Task: estimate the r2SCAN+rVV10 result for a Sn_Co center in CaF2-type CoSi2 (1 in 8).
Answer: substitution energy E_sub 4.08 eV

Q: What does DFT-HSE06 give for a Pd_Cu center in orthorhombic AgCu2PS4 (#31) (25% Pd)?
A: The calculated gap between the highest occupied and lowest unoccupied levels is 1.159 eV, the total spin moment m_s of the cell is 1 μ_B and the maximum local spin moment is 0.532 μ_B.

Task: estimate the PBE0-1/3 result for an As_N center (next to 4 In) in tetragonal InGaN2 (#115) (1 in 16).
Answer: calculated largest energy gap near the Fermi level 1.888 eV and calculated gap between the highest occupied and lowest unoccupied levels 1.888 eV
When In0.5Ga0.5N (alloy, wurtzite, P63mc) is measured, the band gap is 1.75 eV (film, 295 K, optical absorption).

Q: What does DFT-r2SCAN give for Zr substituting for W (site 2 of 3) in W3MoCrN5 (P3m1) (1 in 12)?
A: The a is 2.850 Å, the lattice parameter c is 14.03 Å, the doped-site bond distance d_avg, averaged over the 6 nearest neighbours is 2.247 Å and the lattice volume change on a per-atom basis is 0.953 %.

Q: What does DFT-r2SCAN give for tetragonal CaZn3In4N4 (#107) (remark: doubtful)?
A: The N(E) within ~0.4 eV of E_F is 0.390 states/eV per atom.

Q: What does HSE03 give for the (010) facet of monoclinic Pb3SnS4 (#12) (4.1 Å film)?
A: The calculated lowest direct bandgap is 2.151 eV.

Task: estimate the DFT-r2SCAN result for a (100) film of BaAg2Ge2 (about 9 Å thick, with Au for the outermost Ag).
Answer: work function Φ 3.77 eV

Q: What does DFT-HSE06 give for the (001) facet of monoclinic NaRuBi2O6 (#14) (16.0 Å film) (remark: not the ground state)?
A: The maximum local spin moment is 1.798 μ_B.